Calculated properties

Task: estimate the r²SCAN result for monoclinic Nb$_{32}$Mg$_{15}$CaO$_{96}$ in C2.
Answer: density 4.95 g/cc, E$_{hull}$ (compound itself excluded from the hull) 4 meV atom⁻¹ and cohesion energy 6.51 eV/atom

Task: estimate the r²SCAN result for L21 GaTaNi$_2$ (211) (no spin).
Answer: γ$_{surf}$ 2.27 J/m2

Task: estimate the r²SCAN result for monoclinic ZrLi$_2$O$_3$ in C2/c.
Answer: density 4.20 g/cc, E$_{hull}$ (compound itself excluded from the hull) -19 meV atom⁻¹ and cohesion energy 5.84 eV/atom
Measurements on it find a density of 4150 kg/m³ (298 K, theoretical density).

Q: What does r2SCAN+U+rVV10 give for tetragonal NiCs$_2$O$_2$ in I4/mmm?
A: The maximum local magnetic moment is 1.34 μB, the spontaneous magnetization is 0.00 T and the ferromagnetic stabilization energy relative to the lowest competing magnetic order is -4 meV per magnetic atom.

Task: estimate the r²SCAN result for rhombohedral TiScN$_2$ (01-18) in R-3m.
Answer: work function φ 2.50 eV

Task: estimate the r2SCANh result for MgHg2Te3 in Cc.
Answer: calculated lowest direct bandgap 1.11 eV, calculated fundamental gap including spin–orbit effects 0.85 eV, density 6.46 g/cc and E$_{hull}$ (compound itself excluded from the hull) 11 meV atom⁻¹

Task: estimate the HSEsol result for Mg8Cd8OTe3Se12 in C2.
Answer: ΔE$_f$ -1.03 eV/atom

Task: estimate the r²SCAN result for the (201) surface of NbPd6Ag in Cmmm.
Answer: work function φ 4.67 eV

Task: estimate the r²SCAN result for tetragonal Al$_4$CON$_2$ in I-42m.
Answer: V/N 10.8 Å^3/atom

Task: estimate the HSE result for ScSbTe3 in R3m.
Answer: calculated lowest direct bandgap 1.01 eV and calculated fundamental gap including spin–orbit effects 0.41 eV

Task: estimate the r2SCAN+rVV10 result for Ta2MoSeS5 in Cm.
Answer: maximum local magnetic moment 0.37 μB, spontaneous magnetization 0.00 T, abs((N_↑ − N_↓)/(N_↑ + N_↓)) at E$_F$ 0.00 % and ferromagnetic stabilization energy relative to the lowest competing magnetic order -7 meV per magnetic atom

Q: What does a learned potential (on structures that it relaxed and DFT didn't) give for monoclinic Al$_4$Ga$_2$O$_9$ in C2/m (ion: O, by: vacancy, directions: 3)?
A: The O vacancy migration barrier for 3D diffusion (machine-learning potential) is 2.19 eV.

Task: estimate the r²SCAN result for Zr2P3S in P4mm.
Answer: total magnetic moment per atom 0.00 μ_B/atom

Q: What does r²SCAN give for monoclinic NiHf$_4$Ge$_4$ in C2/m?
A: The E$_{form}$ of the lowest-energy stoichiometric antisite pair is 1.47 eV.

Q: What does HSE give for hexagonal BiPO$_4$ in P3$_1$21?
A: The V/N is 15.4 Å^3/atom.
Experiment gives BiPO4 (P3121) a volume of 15.08 Å³/atom (diffraction).

Q: What does DD-RSH-CAM with spin-orbit coupling give for monoclinic ordered Sc$_{0.25}$Ga$_{0.75}$N in Cm?
A: The calculated excess of the smallest direct bandgap over the fundamental bandgap at the DD-RSH-CAM level is 0.03 eV.

Task: estimate the r²SCAN result for the (10-12) surface of Hf2Ni3Si in P63/mmc (no spin).
Answer: work function φ 3.47 eV

Task: estimate the r²SCAN result for tetragonal Hf$_2$Si in I4/mcm.
Answer: mean E$_{vac}$ for a set of vacancies 3.63 eV

Task: estimate the r²SCAN result for monoclinic MoLaN$_3$ in C2/c.
Answer: ΔE$_f$ -1.10 eV/atom

Q: What does r2SCAN+U give for hexagonal perovskite barium nickelate?
A: The total magnetic moment per atom is 0.00 μ_B/atom.

Q: What does r²SCAN give for the (001) surface of Ca2Pd6Sb in C2/m?
A: The work function φ is 3.89 eV.

Q: What does r²SCAN give for hexagonal Y2MnIr3 in P63/mmc?
A: The ΔE$_f$ is -0.81 eV/atom.

Q: What does GGA-PBEsol give for the (211) surface of Heusler Ni2HfAl in Fm-3m (no spin)?
A: The work function φ is 3.93 eV.

Q: What does r²SCAN give for tetragonal BiSbO$_4$ (101) in I4$_1$/a?
A: The ionisation energy is 6.48 eV.

Q: What does RPBE give for hexagonal AlHf$_3$ (20-21) in P6$_3$/mmc (slab: large)?
A: The RPBE-calculated adsorption energy E$_{ads}$ for CO is -3.266 eV.

Q: What does r2SCAN+rVV10 give for Ba4Zn4N in I4/mmm?
A: The K$_0$ is 26 GPa.

Q: What does r2SCAN+U+rVV10 give for monoclinic Mn$_2$Bi$_3$O$_6$Cl in P2/c?
A: The K$_0$ is 45 GPa.

Task: estimate the r²SCAN result for monoclinic TaDyO$_4$ in C2/c.
Answer: V/N 12.2 Å^3/atom
In the lab, TaDyO4 (P2/c) shows a volume of 12.36 Å³/atom (diffraction).

Task: estimate the r²SCAN result for orthorhombic Sn$_7$Ti$_3$O$_{20}$ in Cmmm.
Answer: V/N 11.6 Å^3/atom

Q: What does r2SCAN+rVV10 give for tetragonal BiSn$_2$In (103) in I-42d?
A: The work function φ is 4.05 eV.

Q: What does HSE06 with spin-orbit coupling give for monoclinic Ti$_2$CeO$_6$ in C2/c?
A: The calculated band gap is 3.08 eV.
Experiment gives Ti2CeO6 (C2/m) a band gap of 2.7 eV.

Q: What does r2SCAN+rVV10 give for rhombohedral CuSr$_2$O$_2$Cl in R-3m?
A: The shear modulus is 21 GPa and the Young's modulus E is 55 GPa.